Computed values

r2SCAN meta-GGA run on Ga3AlP2As2 in P3m1, +0.8% uniaxial strain along [1-100] finished: static dielectric constant ε_0 = 11.5
r2SCAN meta-GGA run on Mg2CdZnTe4 in Cm, No. 8, uniaxial strain ε = +0.75% along [010] finished: static dielectric constant ε_0 = 8.9
DFT (PBEsol) run on hexagonal gallium(III) phosphide, biaxial ε_∥ = +0.75%, (10-10) plane (remark: doubtful) finished: static dielectric constant ε_0 = 12.4; vs expt.: unstrained GaP (cubic, F-43m): static permittivity = 11.1
r2SCAN meta-GGA run on K2NaSc3Se6 in Cm, No. 8 finished: static dielectric constant ε_0 = 15.1
DFT (PBEsol) run on Zn4GeSe5 in I4, No. 79 (remark: doubtful) finished: static dielectric constant ε_0 = 44.4
DFT (PBEsol) run on ZnAl2O4 spinel in Fd-3m finished: static dielectric constant ε_0 = 9.0; vs expt.: static permittivity = 8.5 (microwave dielectric measurement)
r2SCAN meta-GGA run on Ba4H4At3I in I4mm, No. 107 finished: static dielectric constant ε_0 = 10.0
DFT (PBEsol) run on CsTaOBr4 in C2, No. 5 finished: static dielectric constant ε_0 = 8.9
r2SCAN meta-GGA run on TiOsTe in F-43m, No. 216 (remark: doubtful) finished: static dielectric constant ε_0 = 28.7
DFT (PBEsol) run on MgO in R3m finished: static dielectric constant ε_0 = 6.0; vs expt.: MgO (phase not stated): static permittivity = 9.65 (298 K, at 100 Hz)
DFT (PBEsol) run on Zn2PN3 in Cmc21, +2% uniaxial strain along [100], other dimensions held finished: static dielectric constant ε_0 = 11.4
DFT (PBEsol) run on Cs3H2F in Immm, No. 71, biaxially strained by +1.5% in the (001) plane, cell otherwise fixed finished: static dielectric constant ε_0 = 11.9
DFT (PBEsol) run on BaBO3 in P1, No. 1 finished: static dielectric constant ε_0 = 8.7
DFT (PBEsol) run on CdZn2Te3 in P31m, No. 157 (remark: doubtful) finished: static dielectric constant ε_0 = 11.3
DFT (PBEsol) run on BeCdO2 in P-4m2, No. 115 (remark: doubtful) finished: static dielectric constant ε_0 = 12.2
DFT (PBEsol) run on Zn2HfO4 in Cmmm finished: static dielectric constant ε_0 = 24.7
DFT (PBEsol) run on Cs3KAu2AsP in Pm, No. 6, biaxial ε_∥ = +2%, (001) plane (remark: doubtful) finished: static dielectric constant ε_0 = 15.8
r2SCAN meta-GGA run on Cu2CdHfSe2Te2 in Fmm2, No. 42, biaxially strained by +1% in the (001) plane, cell otherwise fixed (remark: doubtful) finished: static dielectric constant ε_0 = 12.1
DFT (PBEsol) run on RbScF2BrCl in I4/mmm, No. 139 finished: static dielectric constant ε_0 = 8.0
DFT (PBEsol) run on LiTaOsSi in F-43m, No. 216 finished: static dielectric constant ε_0 = 35.8
DFT (PBEsol) run on Sr2PI in P-3m1, No. 164 finished: static dielectric constant ε_0 = 12.2
DFT (PBEsol) run on RbNaZn2P2 in P-3m1, No. 164 (remark: doubtful) finished: static dielectric constant ε_0 = 13.5
N12 run on RbCaH2F in P4/mmm, No. 123, uniaxial strain ε = +1.6% along [100] finished: static dielectric constant ε_0 = 13.4
r2SCAN+D4 run on magnesium gallate in Cmcm, No. 63 finished: static dielectric constant ε_0 = 26.4; vs expt.: MgGa2O4 (alloy, Fd-3m): static permittivity = 9.4 (microwave Hakki-Coleman resonator)